Simulation summary

Crystal  Space group  Case  Functional  Remark  ε$_s$  measured
6H-SiC  P63mc  -1% biaxial strain in the (10-10) plane  DFT-r2SCAN  -  9.9  unstrained SiC (6H, P63mc): static permittivity 10 (300 K)
potassium tetrabromopalladate  I4/mmm  -  DFT-PBEsol  -  5.7  -
scheelite-type YVO4  I41/a  -3% biaxial strain in the (100) plane  DFT-r2SCAN  -  15.6  unstrained YVO4 (I41/amd): static permittivity 11.03 (polycrystal, microwave TE01δ resonator)
Ag$_2$PbCdCl$_6$  R3  -  DFT-r2SCAN  -  12.3  -
RbMgInBr$_6$  P312  -  DFT-PBEsol  -  6.6  -
KAlSi  P6$_3$/mmc  -  DFT-PBEsol  doubtful  18.2  -
LaAuO$_2$  R$\bar{3}$m  -  DFT-PBEsol  -  13.3  -
MgZnGeO$_4$  Cmc2$_1$  -  DFT-r2SCAN  -  17.5  -
FrLuSe$_2$  P6$_3$/mmc  -  DFT-PBEsol  -  13.5  -
SrSc$_2$S$_2$Se$_2$  Cccm  -  DFT-r2SCAN  -  10.5  -
RbKAu$_2$C$_4$  I4/mmm  -  DFT-PBEsol  -  8.6  -
Mg3ZnGe2O8  R-3m  -  DFT-PBEsol  -  9.8  -
lanthanum arsenate  I4$_1$/amd  -  DFT-r2SCAN  -  10.5  -
Be$_2$Cd$_2$STe$_3$  Pmm2  -  DFT-PBEsol  doubtful  11.3  -
K$_2$TlInO$_4$  P2/m  -  DFT-PBEsol  -  12.0  -
zinc(II) selenide  P3m1  +3% equibiaxial strain in (0001)  DFT-PBEsol  doubtful  10.9  unstrained ZnSe (zincblende, F-43m): static permittivity 9.2
Ag$_4$Zn$_2$Si$_2$Se$_5$S$_3$  P1  -  DFT-PBEsol  doubtful  10.3  -
CsYSTe  R3m  -  DFT-r2SCAN  -  12.2  -
BeZn$_3$S$_2$Se$_2$  Amm2  -  DFT-PBEsol  -  9.2  -
delafossite AgAlO2  R-3m  +1.6% biaxial strain in the (10-10) plane  DFT-r2SCAN  -  10.3  -
silver aluminum disulfide  P3m1  +3% equibiaxial strain in (0001)  DFT-PBEsol  -  22.1  -
Ca6AlGa3As8  P1  -  DFT-PBEsol  doubtful  21.6  -
CdCl$_3$  C2  -  DFT-PBEsol  -  6.6  -
Na$_4$H$_2$O$_2$BrCl  Pm  -  DFT-r2SCAN  -  6.5  -
Mg$_2$SO  Cmmm  shear strain of +5.4% between the [010] and [100] directions  r²SCAN+D3(BJ)-ATM  -  6.5  -
strontium nickelate  P6$_3$mc  -  DFT-PBEsol  -  18.4  -
InGaAlP3  P63mc  -  DFT-PBEsol  doubtful  12.2  -
LaYW2N6  Amm2  -  DFT-r2SCAN  -  19.8  -
chalcopyrite copper aluminum sulfide  -  +2% [001] uniaxial strain  DFT-PBEsol  -  8.9  unstrained CuAlS2 (I-42d): static permittivity 7
Cs$_2$PbCl$_2$At$_2$  I4/mmm  -1% [110] uniaxial strain  DFT-PBEsol  -  11.3  -
NaLiMgCl4  P2/m  -  r²SCAN+D3(BJ)  -  5.9  -
AgZnAsO$_4$  I$\bar{4}$  -0.75% equibiaxial strain in (001)  DFT-r2SCAN  -  7.6  -